| formula | space group | case | method | remark | volume [Å³/atom] | experiment |
|---|---|---|---|---|---|---|
| pyrochlore indium germanate | - | - | DFT (PBEsol) | - | 11 | In2Ge2O7 (C2/m): volume = 12.73 Å³/atom (300 K, diffraction) |
| Co3GaMg2 | R-3m, no. 166 | -1% (0001) biaxial strain | DFT (r2SCAN) | - | 14 | - |
| BaBrNSr | R3m, no. 160 | - | LAK | - | 27 | - |
| MoW4 | P-1, no. 2 | - | PET-OMat-S (machine-learned potential) | - | 16 | - |
| Ca2Se3Sr | Immm, no. 71 | - | MS0 | - | 28 | - |
| NP7Sn4 | R3, no. 146 | - | PET-OMAD-S (machine-learned potential) | - | 20 | - |
| CsF6GaZn | P312, no. 149 | - | AM05 | - | 18 | - |
| Al4SnSiS2 | I-4 | - | DFT (PBEsol) | - | 23 | - |
| B3KS5 | P1, no. 1 | uniaxial [010] strain of -1.2% | DFT (r2SCAN) | - | 21 | - |
| Hf2Se6Ti | R-3, no. 148 | +3% (0001) biaxial strain | rVV10 | - | 26 | - |
| Ca5O6Sr | C2/m, no. 12 | - | DFT (PBEsol) | - | 14 | - |
| H2S3SeY2 | Pm, no. 6 | uniaxial [010] strain of +0.75% | PET-OMat-S+D3(BJ) (machine-learned potential) | - | 21 | - |
| ilmenite-type ZnGeO3 | R-3 | - | PET-OMat-S (machine-learned potential) | - | 10 | - |
| BrCl2In | C2/m, no. 12 | - | PET-OMat-S+D3(BJ) (machine-learned potential) | - | 28 | - |
| PtSr2Zn | P4/mmm, no. 123 | - | DFT-LDA | - | 25 | - |
| cesium tetrahydroaluminate | F-43m, no. 216 | - | r²SCAN+D3(BJ) | - | 20 | - |
| delafossite silver indium oxide | - | uniaxial [1-100] strain of +1.2% | DFT (r2SCAN) | - | 15 | unstrained AgInO2 (R-3m): volume = 14.63 Å³/atom (diffraction) |
| Br4K2NaRb | P2/m, no. 10 | - | optPBE-vdW | - | 36 | - |
| CuNbZn2 | P4/mmm, no. 123 | - | DFT (PBEsol) | - | 14 | - |
| AgAu6Pd | Cmmm, no. 65 | - | DFT (PBEsol) | - | 17 | - |
| GaLiPtZr | F-43m, no. 216 | +4.5% (001) biaxial strain | optB88-vdW | - | 17 | - |
| Ge2O6Zr | Cm, no. 8 | - | DFT (r2SCAN) | - | 11 | - |
| beta-aluminium titanate | Cmcm, no. 63 | +1.5% (100) biaxial strain | rigid-ion Morse (force field) | doubtful: it relaxed to a cell whose proportions differ from the given one's by over 8% | 10 | - |
| Hf2SiO | P63/mmc | - | MS2 | - | 14 | - |
| Ca4Nb2Se9 | P63/m | - | DFT (PBEsol) | - | 27 | - |
| magnesium zirconate | R-3c, no. 167 | - | DFT (PBEsol) | - | 12 | - |
| NiPRh | P4/nmm, no. 129 | - | DFT (r2SCAN) | - | 12 | - |
| Br2CdF2Rb2 | I4/mmm, no. 139 | - | BEEF-vdW | - | 28 | - |
| CrTa3 | P4/mmm, no. 123 | -2% (100) biaxial strain | PET-OMat-S (machine-learned potential) | - | 16 | - |
| carbon dioxide | P4_2/mnm, no. 136 | under 6 GPa | r²SCAN+D3(BJ) | - | 11 | CO2 (Pa-3) at ambient pressure: volume = 14.82 Å³/atom (150 K, diffraction) |
| TiWNbC3 | P3m1 | - | DFT (PBEsol) | - | 10 | - |
| HfTiSe2Te2 | P3m1 | - | vdW-DF3-opt2 | - | 26 | - |